Compound & Space group & Case & experiment & Theory & Remark & Result \\
\hline
RbMnTe$_{2}$ & I$\bar{4}$m2 & - & - & GGA-PBEsol & - & formation enthalpy -0.37 eV per atom \\
MoRu & P$\bar{6}$m2 & neutral vacancy on the ruthenium sublattice (VRu), biaxially strained by +1.2% in the (0001) plane, supercell of 36 atoms, molybdenum-rich & - & GGA-PBEsol & - & formation energy E$_{f}$ 3.16 eV \\
Cr$_{2}$MoWN$_{4}$ & Fmm2 & - & - & LAK & doubtful: it includes the strain energy of another functional's geometry & CrWN$_{2}$–CrMoN$_{2}$ mixing energy (Pmm2 endmembers as reference) -3.927 meV per atom \\
platinum (Pt) & - & - & - & GGA-PBE & doubtful & DOS within ~0.4 eV of E$_{F}$ 1.541 states/eV per atom \\
rock salt strontium oxide & - & (001) slab, slab thickness = 7.8 Å & - & GGA-PBE & - & VBM depth below vacuum 3.58 eV \\
AlGa$_{7}$As$_{4}$Sb$_{4}$ & P3m1 & - & - & PET-MAD-S 1.6 (machine-learned potential) & - & bulk modulus B$_{0}$ 56 GPa \\
Cl6 Cs2 Li1 Sb1 & P4/mmm & neutral H$_{\mathrm{i}}$, 30-atom cell, from the pure elements & - & GGA-PBEsol & - & formation energy E$_{f}$ 0.72 eV \\
lithium scandate (LiScO$_{2}$) & P4$_{1}$2$_{1}$2 & (001) slab, slab thickness = 6.6 Å & - & r2SCAN meta-GGA & - & VBM depth below vacuum 5.20 eV \\
HfTiN$_{2}$ & P4/mmm & - & - & r²SCAN+rVV10 & doubtful: it includes the strain energy of another functional's geometry & formation enthalpy -2.05 eV per atom \\
2H graphite (carbon) & - & 2D sheet, 5-layer stack & - & DFT-LDA & doubtful: differences from other cells or methods may come from unequal k-meshes, smearings or other settings & cleaving energy 0.15 J/m² \\
δ-molybdenum mononitride & P6$_{3}$mc & - & - & r2SCAN meta-GGA & - & DOS within ~0.4 eV of E$_{F}$ 0.373 states/eV per atom \\
TiSnS2Se2 & P2/m & Sb substituting for Sn, 1 in 4 & - & PET-OMat-S (machine-learned potential) & doubtful: it includes the strain energy of another functional's geometry & substitutional energy 0.38 eV \\
manganese phosphide (MnP) & Pnma & - & volume = 12.34 Å³/atom (diffraction) & GGA-PBEsol & - & cell volume per atom 11.5 Å3/atom \\
CuAl2-type Ta2Ni & I4/mcm & (101) surface, 7.7 Å film & - & MACE-MPA-0 (machine-learned potential) & - & γ$_{surf}$ 2.46 J/m² \\
In$_{3}$Al$_{2}$P$_{3}$As$_{2}$ & R3m & (11$\bar{2}$0) slab, slab thickness = 4.1 Å & - & GGA-PBE & - & theoretical direct gap E$_{g}$,dir 2.003 eV \\
B20 cobalt monogermanide & P2$_{1}$3 & ruthenium-on-cobalt substitution (RuCo), site fraction 1/16 & - & GGA-PBE & - & theoretical ε(lowest unoccupied) − ε(highest occupied) 0.000 eV \\
Ge$_{5}$Si & P3m1 & (11$\bar{2}$0) slab, hydrogen-terminated film, 8.1 Å thick & - & HSE06@PBE & - & VBM depth below vacuum 4.88 eV \\
MgCd$_{2}$ZnSe$_{4}$ & R3m & arsenic-on-selenium substitution (AsSe) (next to 3 Cd and 1 Mg), x_As = 25% & - & DFT-LDA & - & theoretical ε(lowest unoccupied) − ε(highest occupied) 0.000 eV \\
ScZrRu$_{3}$Ni$_{3}$ & P$\bar{4}$m2 & iron-on-ruthenium substitution (FeRu) (next to 4 Ni, 4 Ru and 4 Zr), x_Fe = 16.7% & - & MS2 & - & DOS within ~0.4 eV of E$_{F}$ 0.860 states/eV per atom; DOS spin polarization near E$_{F}$ 1.31 %; total magnetization of the cell 1.689 Bohr magnetons; max. atomic spin moment m$_{s}$ 1.908 Bohr magnetons \\
copper (Cu) & - & - & volume = 11.81 Å³/atom (diffraction) & r²SCAN+rVV10 & - & cell volume per atom 11.3 Å3/atom \\
NaTh$_{3}$ & Pm$\bar{3}$m & - & - & r²SCAN+SOC & - & DOS within ~0.4 eV of E$_{F}$ 1.290 states/eV per atom \\
Si$_{2}$CGe & P6$_{3}$mc & (11$\bar{2}$0) slab, slab thickness = 5.1 Å & - & PET-OMat-S (machine-learned potential) & - & γ$_{surf}$ 0.58 J/m² \\
HfSnSi$_{2}$O$_{8}$ & I$\bar{4}$ & - & - & GGA-PBE & doubtful & hole conductivity effective mass (directional harmonic mean) 1.552 m_0 \\
Cu2PdSn & P21/m & (010) surface, 4.4 Å film & - & r2SCAN meta-GGA & - & DOS within ~0.2 eV of E$_{F}$ 0.486 states/eV per atom \\
PbSiC$_{2}$ & P3m1 & (11$\bar{2}$0) slab, slab thickness = 3.4 Å & - & rSCAN & - & VBM depth below vacuum 5.02 eV \\
PdNi$_{3}$Si$_{4}$ & Pm & - & - & GGA-PBEsol & - & formation enthalpy -0.58 eV per atom \\
BiSbTe$_{3}$ & C2/m & 2D sheet, 2-layer stack & - & r²SCAN+D3(BJ) & - & theoretical electronic band gap 0.61 eV \\
YSc2InN4 & I-4m2 & - & - & GGA-PBEsol & - & CBM effective mass 0.28 m_0 \\
InGa$_{2}$Sb$_{3}$ & Cm & (010) slab, slab thickness = 20.2 Å & - & r2SCAN meta-GGA & - & VBM depth below vacuum 4.67 eV \\
Na3As-type sodium phosphide & - & (0001) slab, slab thickness = 8.8 Å & - & GGA-PBE & - & mean NN distance 2.908 Å; separation of the film's two opposite outermost atomic planes 7.242 Å; minimum interatomic distance 2.870 Å \\
W2AlSi3 & P4mm & - & - & GGA-PBE & - & cell volume per atom 14.1 Å3/atom \\
MoSiC$_{2}$ & P3m1 & gallium-on-silicon substitution (GaSi) (site 1 of 2), x_Ga = 25% & - & GGA-PBE & - & DOS within ~0.4 eV of E$_{F}$ 0.446 states/eV per atom \\